crystal & space group & system & expt. & theory & remark & volume [Å³ per atom] \\
\hline
monoclinic O4ScTa & Pc, no. 7 & under biaxial strain of -2% in the (010) plane & - & r²SCAN & - & 10.6 \\
tetragonal AgAuO & P4/mmm, no. 123 & P = 2.5 GPa & - & PET-OMat-S (machine-learned potential) & - & 16.1 \\
trigonal Al5BSb6 & P3m1, no. 156 & - & - & r²SCAN & - & 27.7 \\
monoclinic N5Sc4Y & C2/m, no. 12 & - & - & MACE-MPA-0 (machine-learned potential) & - & 12.2 \\
monoclinic Ge3SiSn2 & Cm, no. 8 & - & - & PET-OMat-S (machine-learned potential) & - & 27.2 \\
tetragonal Fe6NiPt & P4/mmm, no. 123 & ε_[110] = +1.5%, uniaxial & - & EAM (force field) & doubtful: it relaxed to a cell whose proportions differ from the given one's by over 8% & 11.6 \\
wurtzite CdTe & - & - & CdTe (F-43m): volume 34.01 Å³/atom (diffraction) & Stillinger-Weber (force field) & - & 34.4 \\
tetragonal C2MoV & P4/mmm, no. 123 & under biaxial strain of +2.25% in the (110) plane & - & PBE & - & 10.1 \\
rhombohedral MoS2Se2W & R3m, no. 160 & P = 1 GPa & - & CHGNet 0.3.0+D3(BJ) (machine-learned potential) & - & 18.3 \\
tetragonal CoFe4Pt5 & P4/mmm, no. 123 & ε_[100] = -1.5%, uniaxial & - & PBEsol & - & 13.2 \\
PbGe5C2 & P3m1 & - & - & GFN1-xTB (tight binding) & - & 21.0 \\
trigonal Al5GaP6 & P31m, no. 157 & - & - & PBEsol & - & 20.5 \\
orthorhombic Ge3Si5 & Amm2, no. 38 & under biaxial strain of +1.5% in the (001) plane & - & r²SCAN & - & 21.4 \\
rhombohedral CNTi2 & R-3m, no. 166 & under biaxial strain of +1% in the (0001) plane & - & GFN1-xTB (tight binding) & - & 9.6 \\
L10 GaMn & P4/mmm, no. 123 & P = 6 GPa & - & r²SCAN & - & 12.9 \\
monoclinic PtSe4Sn & P2/m, no. 10 & - & - & rev-vdW-DF2 & - & 23.3 \\
tetragonal In3P2Sb & I-4m2, no. 119 & P = 1.5 GPa & - & PBEsol & - & 27.6 \\
Pb2ZrSnO6 & Fm-3m & at 2.5 GPa & - & PET-MAD-S 1.6 (machine-learned potential) & - & 13.7 \\
Na2Mn2TeO6 & C2/m & - & - & PBE+U & - & 13.3 \\
ε-H2Zr & - & - & volume 9.25 Å³/atom (diffraction) & r²SCAN & - & 9.1 \\
trigonal AuCo2In2 & P3m1, no. 156 & - & - & PET-OMat-S (machine-learned potential) & - & 17.3 \\
Zn3SiO5 & P4/nmm & -1% biaxial strain in the (001) plane & - & PBE & - & 10.9 \\
face-centered cubic Co & - & - & volume 11.13 Å³/atom (diffraction) & PBEsol & - & 10.4 \\
orthorhombic Mo3S8W & Imm2, no. 44 & ε_[001] = -0.75%, uniaxial & - & PBE+D3(BJ) & - & 17.2 \\
hexagonal Ga3N8V3 & P-6, no. 174 & - & - & PBEsol & - & 12.8 \\
PdCoNi & P-6m2 & - & - & EAM (force field) & - & 12.6 \\
monoclinic O6Si2Sn & C2, no. 5 & P = 6 GPa & - & PBE & - & 12.7 \\
GeHfO4 & P-3m1 & P3m1 order with 38% unlike pairs & GeHfO4 (I41/a): volume 10.34 Å³/atom (diffraction) & PBEsol & - & 25.1 \\
monoclinic Al3In2N7Sc2 & Cm, no. 8 & - & - & PBEsol & - & 10.5 \\
TiOsAs & P31m & - & - & MACE-MPA-0 (machine-learned potential) & - & 15.3 \\
SnTi2O6 & C2 & +1.5% biaxial strain in the (001) plane & - & PBE & - & 20.5 \\
t-Te & - & - & volume 33.99 Å³/atom (diffraction) & r²SCAN & - & 36.1 \\